Y3Sc2Al2N7 in R3m, #160, (0001) plane strained biaxially by -0.5%
functional: DFT-PBE
lattice constant a: 3.234 Å
lattice constant c: 55.28 Å
density: 5.060 g/cm³
mean distance to the nearest neighbour: 2.259 Å
shortest distance from Y to its first shell of neighbours: 2.362 Å
longest distance from Y to its first shell of neighbours: 2.374 Å

Sm3Fe13B2 in P6/mmm, #191
functional: DFT-PBE
lattice constant a: 5.094 Å
lattice constant c: 11.03 Å

3R-CuRhO2
functional: DFT-PBEsol
lattice constant a: 3.070 Å
lattice constant c: 16.95 Å
density: 7.143 g/cm³
mean distance to the nearest neighbour: 1.879 Å
shortest distance from O to its first shell of neighbours: 1.827 Å
longest distance from O to its first shell of neighbours: 2.034 Å
observed: a = 3.08, c = 17.09 Å

CoAu2Cu in C2/m, #12, (100) plane strained biaxially by +2%
functional: DFT-PBEsol
lattice constant a: 8.505 Å
lattice constant b: 2.796 Å
lattice constant c: 4.996 Å
density: 14.68 g/cm³
mean distance to the nearest neighbour: 2.648 Å
shortest distance from Cu to its first shell of neighbours: 2.648 Å

V2WMoTe8 in Pmm2, -0.75% biaxial strain in the (010) plane
functional: rev-vdW-DF2
lattice constant a: 3.534 Å
lattice constant b: 13.64 Å
lattice constant c: 6.130 Å
density: 7.878 g/cm³
mean distance to the nearest neighbour: 2.688 Å
shortest distance from Te to its first shell of neighbours: 2.673 Å

ordered GaAs0.75Sb0.25 in Amm2, #38
functional: DFT-PBEsol
lattice constant a: 4.086 Å
lattice constant b: 8.181 Å
lattice constant c: 11.56 Å
density: 5.375 g/cm³
mean distance to the nearest neighbour: 2.475 Å

GeSi2N4 in Pm, #6
functional: DFT-PBEsol
lattice constant a: 7.765 Å
lattice constant b: 2.977 Å
lattice constant c: 7.794 Å
density: 3.918 g/cm³
mean distance to the nearest neighbour: 1.755 Å
β of the conventional cell: 119.6 °

Zr2Co12As7 in P-6, #174
functional: DFT-PBE
lattice constant a: 9.269 Å
lattice constant c: 3.686 Å

HfCo2PdSi4 in Pm, #6
functional: DFT-PBE
lattice constant a: 6.000 Å
lattice constant b: 2.991 Å
lattice constant c: 6.421 Å
density: 7.637 g/cm³
mean distance to the nearest neighbour: 2.384 Å
β of the conventional cell: 103.6 °

Mg2Zn2S2SeTe in P1, #1, (001) plane strained biaxially by -3%
functional: DFT-PBE
lattice constant a: 6.498 Å
lattice constant b: 6.928 Å
lattice constant c: 8.549 Å
density: 3.883 g/cm³
mean distance to the nearest neighbour: 2.433 Å
shortest distance from Zn to its first shell of neighbours: 2.332 Å

ordered Sc0.6In0.4N in C2/m, #12, uniaxial [001] strain of -1.5%
functional: DFT-PBE
lattice constant a: 10.68 Å
lattice constant b: 3.269 Å
lattice constant c: 7.837 Å
density: 6.025 g/cm³
mean distance to the nearest neighbour: 2.249 Å
shortest distance from N to its first shell of neighbours: 2.223 Å

TaMoSe4 in P2/m, #10, under 0.5 GPa pressure
functional: rev-vdW-DF2
lattice constant a: 5.854 Å
lattice constant b: 3.390 Å
lattice constant c: 6.286 Å
density: 7.892 g/cm³
mean distance to the nearest neighbour: 2.571 Å
shortest distance from Se to its first shell of neighbours: 2.562 Å

sphalerite (ZnS), uniaxial [111] strain of -2%
functional: DFT-PBEsol
lattice constant a: 5.341 Å
density: 4.249 g/cm³
mean distance to the nearest neighbour: 2.304 Å
shortest distance from Zn to its first shell of neighbours: 2.304 Å
longest distance from Zn to its first shell of neighbours: 2.316 Å
mean transverse strain: 0.505 %
observed: unstrained ZnS (cubic, F-43m): a = 5.41 Å (300 K); unstrained ZnS (sphalerite, F-43m): density = 4 g/cm³ (natural, 1.18 wt% Fe)

Mo4InSe8 in F-43m
functional: DFT-PBEsol
lattice constant a: 10.26 Å
density: 6.949 g/cm³
mean distance to the nearest neighbour: 2.491 Å
shortest distance from In to its first shell of neighbours: 2.531 Å
longest distance from In to its first shell of neighbours: 2.531 Å

HfVS4 in P-6m2, #187, FM spin arrangement
functional: PBE+D3(BJ)
lattice constant a: 3.341 Å
lattice constant c: 11.75 Å
density: 5.228 g/cm³
mean distance to the nearest neighbour: 2.456 Å

Ti2TaAlC2 in P63/mmc, -2.4% biaxial strain in the (0001) plane
functional: DFT-PBEsol
lattice constant a: 3.015 Å
lattice constant c: 18.82 Å
density: 7.346 g/cm³
mean distance to the nearest neighbour: 2.213 Å
shortest distance from C to its first shell of neighbours: 2.057 Å
longest distance from C to its first shell of neighbours: 2.207 Å